- LiBiO2 in P21/m: MS2 theoretical minimum direct band gap 2.514 eV
- CoRh3Sb4S4 in R3: evGW@r2SCAN theoretical minimum direct band gap 1.621 eV
- SnSi5N8 in Pm: DD-RSH-CAM theoretical minimum direct band gap 5.687 eV, median optical transition energy 12.07 eV
- TiHfSn2S8 in P2/m: HSE06+D3(BJ) theoretical minimum direct band gap 0.710 eV
- γ-InSe in R3m: CAM-B3LYP theoretical minimum direct band gap 3.334 eV [observed: smallest direct gap 1.35 eV (rhombohedral)]
- KMgBiI6 in P312: HSE06 hybrid DFT theoretical minimum direct band gap 3.624 eV, hole effective mass (harmonic mean over directions) 2.702 mₑ
- C14H12O8S4 in P-1, +2% biaxial strain parallel to (001): TPSSh theoretical minimum direct band gap 1.701 eV
- Cd2Hg2STe3 in P3m1: PBE0-1/3+SOC theoretical minimum direct band gap 1.056 eV
- NaCN in Cc, at a pressure of 0.5 GPa: DD-r2SCANH theoretical minimum direct band gap 9.689 eV
- MgPb2SSe2 in Cmc21: AM05 theoretical minimum direct band gap 1.064 eV
- In2Al5As4P3 in R3m, at 1 GPa: r2SCAN meta-GGA theoretical minimum direct band gap 1.581 eV
- MgBeZn4S6 in Cm, uniaxially strained by -2% along [100]: evGW0@r2SCAN theoretical minimum direct band gap 4.389 eV
- W2MoSe6 in P-6m2, +0.75% biaxial strain parallel to (0001): GFN1-xTB (tight binding) (remark: doubtful: it relaxed to a cell whose proportions differ from the given one's by over 8%) theoretical minimum direct band gap 1.246 eV
- In5PSb4 in I-4, at a pressure of 3 GPa: HSE12 theoretical minimum direct band gap 1.002 eV
- GeSe2 in I-42d, under biaxial strain of +2.4% in the (001) plane, other dimensions fixed: evGW@r2SCAN theoretical minimum direct band gap 3.554 eV [observed: unstrained GeSe2 (P21/c): band gap 2.74 eV (at an unstated temperature)]
- BaNiF6 in R-3m, +4.5% biaxial strain parallel to (0001): DFT-LDA theoretical minimum direct band gap 1.278 eV